DFT results

At the MACE-MPA-0 (machine-learned potential) level, inverse trirutile Cr2TeO6 (remark: not the ground state) shows a V/N of 11 Å³/atom. Experimentally, it has a volume of 10.35 Å³/atom (diffraction).
At the DFT (PBEsol) level, thortveitite-type In2Si2O7 (biaxially strained by +2% in the (001) plane) shows a calculated lowest direct band-gap energy E_dir of 2.675 eV.